Computed values

Task: estimate the LAK result for tetragonal CaScS₂ (P4/mmm, No. 123) (on the lattice of CaYS2).
Answer: density of states within about 0.2 eV of the Fermi level 0.445 states/eV per atom and mean Fermi velocity 5.121 10⁵ m/s

Q: What does vdW-DF3-opt1 give for tetragonal WRu₃Al₂ (P4/mmm, No. 123) (+2% biaxial strain in the (100) plane, other dimensions held)?
A: The density of states within about 0.2 eV of the Fermi level is 0.542 states/eV per atom.

Q: What does HISS give for tetragonal AlNi₂ (I4/mmm, No. 139)?
A: The density of states within about 0.2 eV of the Fermi level is 0.354 states/eV per atom and the mean Fermi velocity is 6.769 10⁵ m/s.

Q: What does HSE06 give for orthorhombic W₂Nb (Cmcm, No. 63) (-2.4% biaxial strain in the (100) plane)?
A: The density of states within about 0.2 eV of the Fermi level is 0.347 states/eV per atom, the energy relative to the unstrained cell is 32.91 meV/atom and the mean in-plane stress, positive in tension is -14.02 GPa.

Q: What does HLE17 give for Sc2GeTe4 (R-3m)?
A: The density of states within about 0.2 eV of the Fermi level is 0.936 states/eV per atom.

Task: estimate the HSE06 result for hexagonal LaAuSn (P6₃mc, No. 186) (+2% biaxial strain in the (0001) plane) (remark: doubtful: the average over energy may be far from the value at the Fermi level itself, and can even change the other way).
Answer: density of states within about 0.2 eV of the Fermi level 0.171 states/eV per atom

Q: What does PBEsol give for D03 Fe₃Ge (+1.2% uniaxial strain along [111])?
A: The density of states within about 0.2 eV of the Fermi level is 0.763 states/eV per atom, the mean Fermi velocity is 2.716 10⁵ m/s, the spin polarisation near the Fermi level is -19.52 %, the largest spin moment on one atom is 2.569 μB, the energy relative to the unstrained cell is 1.788 meV/atom and the uniaxial stress, positive in tension is 4.105 GPa.
In the lab, unstrained Fe3Ge (Pm-3m) shows an ordered moment of 2.2 μB (for Fe, by magnetisation measurements).

Q: What does HSE06 give for tetragonal ZrGaIn₂ (I4/mmm, No. 139)?
A: The density of states within about 0.2 eV of the Fermi level is 0.246 states/eV per atom, the mean Fermi velocity is 8.620 10⁵ m/s, the shear modulus (Hill average) is 65.35 GPa, the Young's modulus (Hill average) is 158.9 GPa, the elastic constant C11 is 162.8 GPa and the elastic constant C12 is 86.28 GPa.

Q: What does HSEsol give for tetragonal SrLa₂Hg₃ (P4/mmm, No. 123)?
A: The density of states within about 0.2 eV of the Fermi level is 0.777 states/eV per atom.

Task: estimate the r2SCAN result for tetragonal Cd₃SnS₄ (P4/mmm, No. 123) (on the lattice of Pb3SnS4).
Answer: density of states within about 0.2 eV of the Fermi level 0.081 states/eV per atom

Task: estimate the HSE06 result for B11 TiAu (P4/nmm, No. 129) (+0.8% uniaxial strain along [001]).
Answer: density of states within about 0.2 eV of the Fermi level 0.396 states/eV per atom, mean Fermi velocity 5.633 10⁵ m/s, energy relative to the unstrained cell 0.430 meV/atom and uniaxial stress, positive in tension 0.933 GPa

Task: estimate the PBEsol result for monoclinic Pd₅Pb (C2/m, No. 12).
Answer: density of states within about 0.2 eV of the Fermi level 0.666 states/eV per atom, shear modulus (Hill average) 44.52 GPa, Young's modulus (Hill average) 123.1 GPa, Poisson's ratio (Hill average) 0.383, longitudinal speed of sound in a polycrystal 4.246 km/s and transverse speed of sound in a polycrystal 1.851 km/s